Computed values

KPbIrH6 (P3m1); GGA-PBEsol; lowest optical phonon at the zone centre (negative if imaginary) 62.05 cm⁻¹; mean electronic relative permittivity 5.711; long-wavelength refractive index (mean over directions) 2.390; birefringence (extraordinary less ordinary index) -0.548
Hf5Cd (P4/mmm), +2% uniaxial deformation along [100], cell otherwise fixed; GGA-PBEsol; lowest optical phonon at the zone centre (negative if imaginary) 50.79 cm⁻¹
RhNiAg4 (Pmmm); GGA-PBEsol; lowest optical phonon at the zone centre (negative if imaginary) 59.70 cm⁻¹
CoMnO3 (R3), in the unit cell of CoNbO3; r²SCAN (remark: doubtful: the run may have ended in a false, metastable or unconverged electronic or spin state); lowest optical phonon at the zone centre (negative if imaginary) 119.6 cm⁻¹
BaO (P63mc); r²SCAN; lowest optical phonon at the zone centre (negative if imaginary) 42.17 cm⁻¹; mean electronic relative permittivity 3.626; long-wavelength refractive index (mean over directions) 1.904; birefringence (extraordinary less ordinary index) 0.029; vs observed: BaO (Fm-3m): electronic permittivity 4 (square of refractive index); BaO (rock-salt, Fm-3m): refractive index 1.98 (at 589 nm)
PtCu2 (Cmcm); EAM (force field); lowest optical phonon at the zone centre (negative if imaginary) 101.6 cm⁻¹
In2AlNSb2 (P3m1); HSEsol; lowest optical phonon at the zone centre (negative if imaginary) 30.31 cm⁻¹
ScCuOSe (P4/nmm); PET-OMat-S (machine-learned potential); lowest optical phonon at the zone centre (negative if imaginary) 43.40 cm⁻¹
TiSTe (P-3m1), -3% (0001) biaxial strain; r2SCAN+rVV10; lowest optical phonon at the zone centre (negative if imaginary) 33.01 cm⁻¹
Lu2Al2GaN5 (R-3m); PBE0; lowest optical phonon at the zone centre (negative if imaginary) 62.21 cm⁻¹
chalcopyrite AgInSe2 (I-42d), -3% uniaxial strain along [110]; GGA-PBEsol; lowest optical phonon at the zone centre (negative if imaginary) 24.86 cm⁻¹
In4AlGaP2As4 (Cm), -1.5% (001) biaxial strain; GGA-PBEsol; lowest optical phonon at the zone centre (negative if imaginary) 38.92 cm⁻¹
Ba3Al2MoO9 (P-3m1), pressure: 2 GPa; HSE; lowest optical phonon at the zone centre (negative if imaginary) 83.87 cm⁻¹
Li2O (Pnma), +1% [010] uniaxial strain; r2SCAN+D4; lowest optical phonon at the zone centre (negative if imaginary) 159.5 cm⁻¹; mean electronic relative permittivity 2.865; long-wavelength refractive index (mean over directions) 1.693; vs observed: unstrained Li2O (Fm-3m): electronic permittivity 2.68 (infrared reflectivity); unstrained Li2O (antifluorite (C1), Fm-3m): refractive index 1.644 (at 589 nm)
CsRbPtH2 (R3m); DFT-LDA; lowest optical phonon at the zone centre (negative if imaginary) 55.16 cm⁻¹; mean electronic relative permittivity 3.671; long-wavelength refractive index (mean over directions) 1.916; birefringence (extraordinary less ordinary index) -0.086
SrMgAu2Sn2 (P-3m1); HSE; lowest optical phonon at the zone centre (negative if imaginary) 35.37 cm⁻¹
ZnCd2 (Fm-3m); GGA-PBEsol; lowest optical phonon at the zone centre (negative if imaginary) 99.82 cm⁻¹; electron-phonon coupling constant λ 0.385; electrons' mean free path at 300 K 17.23 nm
BaNa2Y (P4/mmm), in the unit cell of BaCa2Y; r²SCAN; lowest optical phonon at the zone centre (negative if imaginary) 40.10 cm⁻¹
LaTiBiO6 (P312); MACE-MPA-0 (machine-learned potential); lowest optical phonon at the zone centre (negative if imaginary) 62.21 cm⁻¹
Pd5Cd (P4/mmm); GGA-PBEsol; lowest optical phonon at the zone centre (negative if imaginary) 71.90 cm⁻¹
Cs2LiAlCl6 (Fm-3m), +1.5% (111) biaxial strain; HSE; lowest optical phonon at the zone centre (negative if imaginary) -88.98 cm⁻¹
Sb2Ga3BP6 (Pmm2); GGA-PBEsol; lowest optical phonon at the zone centre (negative if imaginary) -39.22 cm⁻¹
CdHg5Se2Te4 (Cm), pressure: 1 GPa; MACE-MPA-0 (machine-learned potential); lowest optical phonon at the zone centre (negative if imaginary) 22.69 cm⁻¹
TaMo3 (Fm-3m); GGA-PBEsol; lowest optical phonon at the zone centre (negative if imaginary) 191.7 cm⁻¹